Calculated properties

(0001) 1T-ZrTe2 surface by r2SCAN+rVV10 -> workfunction 5.0 eV
Na2ZnGe in Cmcm, orthorhombic by r2SCAN -> volume per atom 23 Å³/atom; vs expt.: volume = 23.45 Å³/atom (167 K, diffraction)
dimorphite (As4S3) by r2SCAN+D4 -> modulus of elasticity in shear 5 GPa, Young's modulus 14 GPa
MgZn3Te4 in I-42m, tetragonal by r2SCAN+rVV10 -> volume per atom 29 Å³/atom
InNbO4 in P2/c, monoclinic by DD-r2SCANH with spin-orbit coupling -> calculated Eg 5.6 eV
CaRh2O4 in Pnma, orthorhombic by r2SCAN0 -> calculated Eg 3.9 eV
AgZn2AlS4 in I-42m, tetragonal, temperature: 300, mass of: Ag, mass: 23.0 by Boltzmann equation in the hybrid HSE06, with Ag's mass set to 23 -> off-diagonal share of the phonon thermal conductivity at room temperature in an HSE06 BTE calculation with the mass of one atomic species changed 1.77 %, HSE06-BTE ratio of four-phonon to total scattering for heat-conducting modes at room temperature, with the mass of one atomic species altered 14.1 %, phonon mean free path at 50% cumulative lattice thermal conductivity at room temperature (BTE, HSE06, one element's mass changed) 157.1 nm, lattice thermal conductivity along the a axis at room temperature from the Boltzmann transport equation using HSE06, with the mass of one element altered 8.80 W/m-K, b-axis lattice thermal conductivity κ_lat at room temperature with mass substitution on one element (HSE06, phonon BTE) 8.80 W/m-K, lattice thermal conductivity along the c axis at room temperature (BTE, HSE06) with the atomic mass of one element altered 7.82 W/m-K
Tb2Mo2C3 in C2/m, monoclinic by Meep, on r2SCAN -> dense-line contrast of the mask 95.0 %, mask's best-focus shift between two pitches 7.3 nm
Sn2Se3 in Pnma, orthorhombic by HSE06+D3 -> calculated minimum vertical gap between the valence and conduction bands 0.62 eV, crystallographic density Dx 6.28 g/cm³, energy relative to competing phases 11 meV per atom
Na8Au3 in R-3m by r2SCAN+rVV10 -> principal plasma energy ratio ħω_p,mid/ħω_p,max 1, planar-surface αs 25 %, daylight transmittance at a film thickness of 10 nm 56 %, −ε′/ε″ (633 nm) 1.91, optical reflectance for 633 nm light 79 %, reflectance contrast between polarisations at 633 nm 9 points
(11-23) SrAuAs surface in P6_3/mmc, hexagonal by r2SCAN -> surface energy 0.8 J/m²
Ca11Cu4In9 in Cmmm, orthorhombic by r2SCAN -> magnetic moment 0.0 μB per atom